Calculated properties

BeCd4S5 in I-4 (at 2 GPa) was studied in optB88-vdW, where its calculated smallest direct gap equals 1.490 eV.
Within HSE, cadmium metavanadate in C2/m, monoclinic is found to have a calculated smallest direct gap of 4.071 eV.
RhHfLiSi in F-43m, cubic was studied in DFT-LDA, where its calculated smallest direct gap equals 2.167 eV.
ZnMg2O3 in P-6m2, hexagonal (biaxially strained by +2% in the (0001) plane, cell otherwise fixed) was studied in evGW@r2SCAN, where its calculated smallest direct gap equals 5.271 eV.
Cd4HgSeTe4 in R3m, rhombohedral was studied in r2SCAN50, where its calculated smallest direct gap equals 3.014 eV.
Within HSE, SnYRbBr6 in P312, trigonal (at the lattice parameters of RbScSnBr6) is found to have a calculated smallest direct gap of 4.315 eV.
Zn3MgSe3Te in P3m1, trigonal (biaxially strained by +1% in the (11-20) plane, cell otherwise fixed) was studied in DD-r2SCANH, where its calculated smallest direct gap equals 1.869 eV.
Within WC, W2InCsO8 in P-3m1, trigonal (biaxially strained by -3% in the (10-10) plane, cell otherwise fixed) is found to have a calculated smallest direct gap of 4.377 eV.
Within mBEEF, Al2CaC2 in P-3m1, trigonal is found to have a calculated smallest direct gap of 2.309 eV.
Within r2SCAN+SOC, K2Te5 in C2/m is found to have a calculated smallest direct gap of 0.596 eV.
LaLuCu2O2Te2 in P4mm was studied in HSE, where its calculated smallest direct gap equals 2.175 eV.
Within DD-PBE0, Mg4ZnO5 in R-3m (at 6 GPa) is found to have a calculated smallest direct gap of 6.770 eV.
tetragonal zirconium dioxide (biaxially strained by +2% in the (100) plane, cell otherwise fixed) was studied in HSE, where its calculated smallest direct gap equals 5.705 eV. Experimentally, ZrO2 (tetragonal, P42/nmc) has a smallest direct gap of 5.87 eV (film, nanostructure, 5 nm layers in Al2O3 nanolaminate, Al2O3 absorption subtracted, optical transmission and reflection).
monoclinic copper germanium sulfide (uniaxially strained by +0.8% along [001]) was studied in r2SCAN+D3(BJ), where its calculated smallest direct gap equals 0.477 eV. Experiment gives unstrained Cu2GeS3 (Cc) a band gap of 1.59 eV (exciton photoluminescence).
Cd6Se4TeS in Cm, monoclinic was studied in PBE0-1/3, where its calculated smallest direct gap equals 2.346 eV.
K4GaI5 in I4 (on the lattice of Rb4GaI5) was studied in HSE, where its calculated smallest direct gap equals 4.184 eV.
B2NAs in P-4m2 (at 7.5 GPa) was studied in HSE, where its calculated smallest direct gap equals 0.849 eV.
Within HSE, Li3LuAs2 in P-3m1 is found to have a calculated smallest direct gap of 1.994 eV.
GaInSSe in P3m1, trigonal (biaxially strained by +1.5% in the (0001) plane, cell otherwise fixed) was studied in HSE06+D3(BJ), where its calculated smallest direct gap equals 1.190 eV.
Zn3S2Te in Imm2 was studied in r²SCAN, where its calculated smallest direct gap equals 1.697 eV.
chalcopyrite silver thiogallate (uniaxially strained by +2.4% along [110]) was studied in GGA-PBEsol, where its calculated smallest direct gap equals 0.927 eV. Measurements on unstrained AgGaS2 (I-42d) find a band gap of 2.73 eV.
Within MN15, TiNH in F-43m, cubic is found to have a calculated smallest direct gap of 2.918 eV.
Within HSE06+D3(BJ), NbOClBr2 in C2, monoclinic (uniaxially strained by -1.6% along [100]) is found to have a calculated smallest direct gap of 3.203 eV, an energy relative to the unstrained cell of 0.519 meV/atom and a uniaxial stress, positive in tension of -0.453 GPa.
Within HSE, Al2InB2As5 in R3m, rhombohedral ([11-20]–[0001] shear strain: +3.38%) is found to have a calculated smallest direct gap of 0.228 eV.
HfOTe in P4/nmm, tetragonal was studied in HSE, where its calculated smallest direct gap equals 1.960 eV.
HRhS2 in Pmn21, orthorhombic was studied in HSE06+D3, where its calculated smallest direct gap equals 1.749 eV.
Within HSE, Pb2CaF6 in Immm, orthorhombic is found to have a calculated smallest direct gap of 6.174 eV.
Within PBE0, Al2CO in R-3m is found to have a calculated smallest direct gap of 2.482 eV.
Within HSE, Cu2SnS3 in Imm2 (remark: doubtful) is found to have a calculated smallest direct gap of 0.597 eV.
rubidium dichloroiodide in P63/mmc, hexagonal was studied in r2SCAN+D3(BJ), where its calculated smallest direct gap equals 2.510 eV.
PbAg2BeO4 in I-4, tetragonal was studied in HSE (remark: doubtful), where its calculated smallest direct gap equals 0.813 eV.
Within PBEsol0+SOC, Zn2Mg2STe3 in Pmm2, orthorhombic (at the lattice parameters of Mg2Cd2STe3) is found to have a calculated smallest direct gap of 2.338 eV.